formula	symmetry	case	functional	remark	result	measured
PdNi	No. 12	(001) surface plane, d_slab = 13.0 Å	MACE-MPA-0 (machine-learned potential)	-	E_surf 1.73 J/m²	-
ordered Ta0.5Nb0.5C	No. 187	-	PBE	-	a 3.709 Å; unit cell dimension c 4.431 Å	-
HfSSe	No. 156	Se_i^×, +1.5% biaxial (0001) strain, 27-atom supercell, elemental reference states	SevenNet-0+D3(BJ) (machine-learned potential)	-	ΔE_f 1.90 eV	-
PbCdTe2	R-3m	(11-20) surface, 8.8 Å film	PBEsol	-	mean nearest-neighbour distance 2.851 Å; distance between the top and bottom atomic planes of the slab 7.405 Å; shortest interatomic distance 2.777 Å	-
ordered W0.25Mo0.75S2	No. 25	N_S (site 1 of 4), 1/16 substitution	PBE+D3(BJ)	-	a 3.139 Å; b 12.02 Å; unit cell dimension c 5.439 Å; average distance from the dopant site to its 3 nearest neighbors 2.004 Å; atomic volume change ΔΩ/Ω_0 -1.313 %	-
CoSbO4	Imma	(110) surface, 4.2 Å film	HSE03	-	ionization potential 7.27 eV	-
MoReS3Te	P3m1	neutral Te interstitial, 24-atom cell	PBE+D3(BJ)	-	maximum host-atom displacement 3.058 Å	-
HfNbV4	No. 166	-	PBEsol	doubtful	electronic DOS in a window of about ±0.4 eV centered on the Fermi energy 1.477 states/eV per atom	-
Ta5NbN6	No. 189	-	MACE-MPA-0 (machine-learned potential)	-	lowest ω_opt(Γ) (< 0 if imaginary) -44.71 cm-1	-
Al2B2P3N	P3m1	-	PBE	-	cell volume per atom 13.7 Å^3/atom	-
OsRuP4	P21/c	-	PET-OMat-S (machine-learned potential)	-	modulus of rigidity (Hill average) 130.6 GPa; aggregate Young's modulus Y (VRH) 320.6 GPa; highest Gamma-point phonon wavenumber of the calculated cell 525.1 cm-1; energy of mixing ΔE_mix (reference states: RuP2 and OsP2, both in space group Pnnm) -1.196 meV/atom; ν_H 0.227; longitudinal wave velocity of the polycrystalline aggregate 6.918 km s⁻¹	-
Y3I2Cl	-	2D slab	r2SCAN	-	mean nearest-neighbour distance 2.875 Å; thickness d from the bottommost to the topmost atom 7.147 Å; a 6.772 Å; mean nearest-neighbour (NN) distance of chlorine for a coordination number of 3 2.749 Å; mean nearest-neighbour (NN) distance of iodine for a coordination number of 3 3.127 Å	-
AuCd	No. 166	(11-20) surface plane, d_slab = 10.5 Å	PET-OMat-S (machine-learned potential)	-	E_surf 0.55 J/m²	-
Ga5AlAs3Sb3	No. 146	Pb_Ga (site 3 of 3), 1/10 substitution	MS2	doubtful: it includes the strain energy of another functional's geometry	substitution energy E_sub 1.60 eV	-
Fe4Ni	No. 12	(100) surface plane, d_slab = 11.6 Å	PBE	-	net magnetic moment μ 2.28 μB per atom	-
Ga2AlP3	P3m1	(11-20) surface, 7.7 Å film	PBE	doubtful: it includes the strain energy of another functional's geometry	E_surf 0.79 J/m²	-
Ni6CuIn5	Pmm2	Pb substituting for In (site 5 of 5), 20% Pb	rSCAN	-	electronic DOS in a window of about ±0.4 eV centered on the Fermi energy 0.465 states/eV per atom	-
Ga2AlBi3	No. 119	-	MACE-MPA-0 (machine-learned potential)	-	lowest ω_opt(Γ) (< 0 if imaginary) 45.67 cm-1	-
zincblende tin carbide	-	-	HSE06@PBE	-	computed bandgap energy 1.57 eV	-
ordered Cd0.2Zn0.8Se	No. 119	-	LDA	-	computed direct gap E_g,dir 0.834 eV	Cd0.2Zn0.8Se (alloy, zincblende, F-43m): band gap = 2.37 eV (film, 300 K, spectroscopic ellipsometry)
H4MgMnO4	-	2D slab	HSE06	not the ground state	largest local spin magnetic moment μ_spin 4.594 Bohr magnetons	-
TaWS2Se2	No. 187	Nb_Ta, 1/4 substitution	PBE	doubtful	electronic DOS in a window of about ±0.4 eV centered on the Fermi energy 0.375 states/eV per atom	-
β-nickel monoaluminide	-	(110) surface plane, d_slab = 6.0 Å	SevenNet-l3i5 (machine-learned potential)	-	E_surf 1.52 J/m²	-
silicon dioxide (SiO2)	No. 155	(10-10) surface plane, d_slab = 4.6 Å	PBE	-	E_surf 1.06 J/m²	SiO2 (quartz, P3121): surface energy = 1.03 J/m² (single crystal, (10-10) face, fracture surface energy, may include dissipation, double cantilever beam cleavage)
rocksalt zirconium monocarbide	No. 225	-	PET-OMAD-S (machine-learned potential)	-	cell volume per atom 12.7 Å^3/atom	volume = 12.98 Å³/atom (298 K, diffraction)
GaAlS3	R3c	neutral S-on-Al antisite, 40-atom cell	PBEsol	-	total spin moment per cell 1 Bohr magnetons; largest local spin magnetic moment μ_spin 0.201 Bohr magnetons	-
lithium hydrogen sulfide (LiHS)	No. 26	Br_S (site 1 of 2), 1/8 substitution	r2SCAN	-	a 6.128 Å; b 3.955 Å; unit cell dimension c 7.844 Å; mean nearest-neighbor distance d_NN of the dopant site 2.510 Å; atomic volume change ΔΩ/Ω_0 1.663 %	-
InGa2P3	No. 156	Sn_Ga (site 1 of 2), 1/8 substitution	WC	-	computed largest spacing between adjacent energy levels near the Fermi level 0.546 eV; computed HOMO-LUMO gap 0.000 eV	-
monoclinic sodium nickelate	-	-	PBEsol	-	cell volume per atom 9.8 Å^3/atom	volume = 9.98 Å³/atom (diffraction)
Zn4SSeTe2	No. 38	-	HSE06@PBE	-	computed largest spacing between adjacent energy levels near the Fermi level 1.636 eV; computed HOMO-LUMO gap 1.636 eV	-
GaS	-	neutral S vacancy in a sheet, 36-atom cell	vdW-DF2	-	conduction band minimum below the vacuum level 4.95 eV	-
Cd2ZnCl6	No. 12	2D slab, 2-layer	PBEsol+D3(BJ)	-	conduction band minimum below the vacuum level 4.16 eV	-